According to BEEF-vdW, Ge3Si6C in Cm (+1.5% uniaxial strain along [001]) has an E(ε) − E(0) of 2.488 meV per atom and a σ_uniaxial (tensile > 0) of 2.787 GPa. At the r2SCAN+D3(BJ)-ATM level, Ca3GeO5 in P-43m shows a static relative permittivity of 11.0. At the PBEsol level, L12 Mn3Ge (-2.4% uniaxial strain along [001]) (remark: without LO-TO splitting) shows a top zone-centre optical mode of 309 1/cm. According to rev-vdW-DF2, Zr2N2Te in P63/mmc (+2% biaxial strain in the (0001) plane) has a DOS within ~0.2 eV of E_F of 0.100 states/eV per atom. According to HSE06, GeS2 in I-42d (+1.2% biaxial strain in the (110) plane) (remark: without LO-TO splitting) has a top zone-centre optical mode of 408 1/cm. According to PBEsol, ordered Ta0.5Nb2.5Co in I4/mmm has an elastic constant C33 of 288.7 GPa, an elastic constant C44 of 44.62 GPa, a ν_H of 0.397, a longitudinal sound speed in the polycrystalline material of 5.109 km s⁻¹, a S-wave velocity of the polycrystalline material of 2.112 km s⁻¹ and a Θ_D (elastic) of 284.1 K. According to HSE06, SnGe3 in R-3m has a DOS within ~0.2 eV of E_F of 0.025 states/eV per atom. According to PBEsol+SOC, NiCN2 in R-3m (-4.5% biaxial strain in the (0001) plane) has a maximum atom-resolved spin moment of 1.159 Bohr magnetons and a maximum absolute local orbital moment of 0.110 Bohr magnetons. As measured, RuB2 (Pmmn) has a volume of 8.97 Å³/atom (diffraction). According to optB86b-vdW, orthorhombic RuB2 has an atomic volume of 9.0 Å^3/atom. At the PET-OMAD-S (machine-learned potential) level, Li3NbSe3Te in R3m shows a bulk modulus B_0 of 9 GPa. At the HSE06 level, Nb2MoZn in P4/mmm (-2.25% uniaxial strain along [110]) shows an atomic volume of 16.2 Å^3/atom. At the r²SCAN level, RhCu in I41/amd shows a product of resistivity and electron mean free path in the ab plane of 9.366 10⁻¹⁶ Ω m² and a ρλ along the c-axis of 12.07 10⁻¹⁶ Ω m². At the PET-OMat-S (machine-learned potential) level, YIrSi3 in I4mm shows an atomic volume of 17.3 Å^3/atom. In experiments on AlAs (F-43m), the highest zone-centre phonon is 363 cm⁻¹ (zinc blende, Raman). At the r²SCAN level, AlAs (remark: without LO-TO splitting) shows a top zone-centre optical mode of 358 1/cm. According to PET-MAD-S 1.6 (machine-learned potential), BeZnSeTe in Pmm2 has a Tr(κ_L)/3 at 300 K of 19.79 W/(m K) and a lattice thermal conductivity (κ_xx + κ_yy + κ_zz)/3 at 300 K with one isotope per element of 21.45 W/(m K). At the r2SCAN+SOC level, Ba2LaZrO6 in C2/m (at 4 GPa) shows a DOS within ~0.2 eV of E_F of 0.841 states/eV per atom. In experiments on unstrained AlN (2H, P63mc), the band gap is 6.2 eV (direct). At the PBEsol level, AlN (+2% uniaxial strain along [0001]) shows a calculated band gap E_g of 4.11 eV. According to PET-OMat-S (machine-learned potential), CuBi2MnO6 in C2/m (remark: not the ground state) has a lowest q = 0 optical phonon frequency ν_opt (minus sign if imaginary) of -52.20 1/cm. At the r2SCAN+D3(BJ)-ATM level, CsMgH2F in P4/mmm shows a lowest q = 0 optical phonon frequency ν_opt (minus sign if imaginary) of 165.2 1/cm, a mean clamped-ion dielectric constant of 3.209, a directionally averaged long-wavelength refractive index of 1.791 and a linear birefringence (e-ray index minus o-ray index) of -0.058. According to vdW-DF-cx, SrSn2Sb2 in C2/m has an atomic volume of 31.8 Å^3/atom. According to WC, HfRhNiCu in Pmmm has a lowest q = 0 optical phonon frequency ν_opt (minus sign if imaginary) of 130.8 1/cm. Experiment gives ScCo2Sn (Fm-3m) at ambient pressure a = 6.19 Å (298 K). According to r²SCAN, Heusler ScCo2Sn (at 15 GPa) has an a-axis length of 6.003 angstrom, a ρ of 8.646 g/cm3, a ⟨d_NN⟩ of 2.599 angstrom, a minimum first-shell coordination distance d_min of Sc of 2.599 angstrom, a distance from Sc to its farthest first-shell neighbor of 2.599 angstrom and a relative volume change of -8.300 %. According to SOGGA11-X, Mg3ZnS2Te2 in Pmm2 has a calculated band gap E_g of 4.51 eV. According to PBEsol, AgZn2InSe4 in I-42m has a formation energy of -0.51 eV atom⁻¹. According to MS0, Mg5Zn in R32 has an atomic volume of 20.8 Å^3/atom. According to PBEsol+SOC, SrCo2GeP in I4mm has a calculated band gap E_g of 0.00 eV. According to r²SCAN, Ti2NiB2 in P4/mbm has a bulk resistivity at room temperature of 48.4 micro-ohm cm. At the LDA level, SrSiF6 in Fm-3m shows a formation energy of -3.75 eV atom⁻¹. At the PET-OMAD-S (machine-learned potential) level, SnPb3Te4 in Pm-3m shows a G_H of 20.96 GPa, an aggregate Young's modulus Y (VRH) of 54.24 GPa, a maximum zone-centre phonon frequency ω_max of the modelled cell of 78.87 1/cm, a ΔH_mix relative to PbTe (Fm-3m) and SnTe (Fm-3m) of 3.310 meV per atom, a ν_H of 0.294 and a longitudinal sound speed in the polycrystalline material of 3.017 km s⁻¹. According to r2SCAN+rVV10, Sc2CuAgSn2S6 in Cm has a formation energy of -1.17 eV atom⁻¹. At the r²SCAN level, Nb2Pd in Fmmm (-0.5% biaxial strain in the (100) plane) shows an a-axis length of 3.619 angstrom, a cell parameter along the b axis of 4.277 angstrom, a unit-cell parameter c of 12.98 angstrom, a ρ of 9.663 g/cm3, a ⟨d_NN⟩ of 2.779 angstrom and a minimum first-shell coordination distance d_min of Nb of 2.779 angstrom. At the HSE06 level, La4N2Se3 in C2/c shows an atomic volume of 25.4 Å^3/atom.